{"formula": "ErCo3B2", "sg": "P6/mmm", "measured": "a = 5.005 Å (298 K)", "xc": "DFT (PBEsol)", "unit-cell parameter a [Å]": 4.948, "unit cell dimension c [Å]": 2.943, "density [g/cm³]": 9.730, "avg. NN distance rNN [Å]": 2.185}
{"formula": "2H-carborundum", "case": "started as wurtzite", "measured": "SiC (cubic, F-43m): smallest direct gap 6.0 eV (300 K)", "xc": "GW (G0W0 from PBE)", "calculated direct gap Eg,dir [eV]": 4.941}
{"formula": "InGaNAs", "sg": "P3m1", "case": "+2.4% uniaxial strain along [11-20], other dimensions held", "xc": "DFT (PBEsol)", "DOS within ~0.2 eV of EF [states/eV per atom]": 0.123, "energy difference ΔE with respect to the unstrained lattice [meV per atom]": 3.735, "uniaxial stress (+ tensile, − compressive) [GPa]": 2.730}
{"formula": "ordered Ga0.6Al0.4Sb", "sg": "R3m", "case": "-1.5% uniaxial strain along [1-100]", "xc": "DFT (PBEsol)", "remark": "doubtful: the gap is so narrow that the bands may be inverted", "direction-averaged hole mass mh (harmonic mean) [m_0]": 0.058}
{"formula": "WMoAgAl5", "sg": "P4/mmm", "case": "+2.4% biaxial strain in the (100) plane", "xc": "LAK", "DOS within ~0.2 eV of EF [states/eV per atom]": 0.128}
{"formula": "HSnPS3", "case": "sheet", "xc": "HSEsol", "CBM depth below vacuum [eV]": 3.50}
{"formula": "CaRuO2Se", "sg": "P4/mmm", "xc": "DFT (PBE)", "formation enthalpy [eV per atom]": -1.18}
{"formula": "orthorhombic tridymite (silicon(IV) oxide)", "sg": "C2221", "case": "+1% biaxial strain in the (001) plane", "xc": "MACE-MPA-0 (machine-learned potential)", "energy difference ΔE with respect to the unstrained lattice [meV per atom]": 0.703, "average in-plane stress (tensile positive) [GPa]": 0.661}
{"formula": "rutile vanadium(IV) oxide", "sg": "P42/mnm", "case": "at 3 GPa", "xc": "DFT (PBE)", "DOS within ~0.2 eV of EF [states/eV per atom]": 0.498, "spin polarization P close to the Fermi level [%]": 95.52, "largest atomic spin magnetic moment [Bohr magnetons]": 1.046, "ΔH with respect to the anatase phase [meV per atom]": -48.06}
{"formula": "metallic silver", "sg": "R-3m", "case": "at 4 GPa", "measured": "Ag (Fm-3m) at ambient pressure: volume 16.87 Å³/atom (diffraction)", "xc": "DFT (PBEsol)", "mean atomic volume [Å³ per atom]": 16.2}
{"formula": "beta-silicon(IV) bromide", "xc": "HSE06@PBE", "calculated energy band gap [eV]": 5.34}
{"formula": "NbW3CrN5", "sg": "P3m1", "case": "-1.5% biaxial strain in the (0001) plane", "xc": "DFT-LDA", "DOS within ~0.2 eV of EF [states/eV per atom]": 0.552}
{"formula": "zinc orthosilicate", "sg": "I-42m", "xc": "PBE+U", "direction-averaged hole mass mh (harmonic mean) [m_0]": 1.700}
{"formula": "Pb3ZrPtS7", "sg": "I4mm", "xc": "DFT (PBE)", "remark": "doubtful", "DOS within ~0.4 eV of EF [states/eV per atom]": 0.237}
{"formula": "Hf3Sn3N8", "sg": "P-6", "xc": "DFT (PBE)", "mean atomic volume [Å³ per atom]": 17.2}
{"formula": "germanium(IV) oxide", "sg": "C2/c", "case": "+0.8% biaxial strain in the (001) plane", "xc": "DFT (PBE)", "first-shell Ge bond distance (max.) [Å]": 1.770, "out-of-plane strain ε⊥ for the (001) orientation [%]": -0.104}
{"formula": "elemental barium", "sg": "I4/mmm", "measured": "Ba (bcc, Im-3m): bulk modulus 10.3 GPa (298 K, annealed)", "xc": "DFT (r2SCAN)", "bulk elastic modulus [GPa]": 8}
{"formula": "PbGe", "sg": "P63mc", "case": "on the lattice of SnGe", "xc": "DFT-LDA", "DOS within ~0.2 eV of EF [states/eV per atom]": 0.137}
{"formula": "ordered Si0.5Ge0.25Sn0.25", "sg": "Pmm2", "case": "+2% biaxial strain in the (001) plane", "xc": "GFN1-xTB (tight binding)", "mean atomic volume [Å³ per atom]": 25.0}
{"formula": "wurtzite MgS", "sg": "P63mc", "case": "+1.6% biaxial strain in the (0001) plane", "xc": "DFT (PBE)", "calculated direct gap Eg,dir [eV]": 3.198}
{"formula": "ordered AlAs0.75Sb0.25", "sg": "Pmm2", "case": "on the lattice of Ga4As3Sb", "xc": "DFT (PBEsol)", "avg. NN distance rNN [Å]": 2.476, "Al-site bond length averaged over the 4 nearest neighbours [Å]": 2.503}
{"formula": "NbWTe4", "sg": "P-6m2", "xc": "rev-vdW-DF2", "formation enthalpy [eV per atom]": -0.24}
{"formula": "SnGe5Se2Te4", "sg": "Cm", "case": "-1% uniaxial strain along [001]", "xc": "HSE06@PBE", "remark": "doubtful: the step to a band edge, which was taken from another method's bands, may not hold here", "calculated energy band gap [eV]": 0.75}
{"formula": "ordered Ga0.5Al0.5N", "sg": "R3m", "case": "+3% biaxial strain in the (0001) plane", "xc": "PW91", "calculated energy band gap [eV]": 2.08}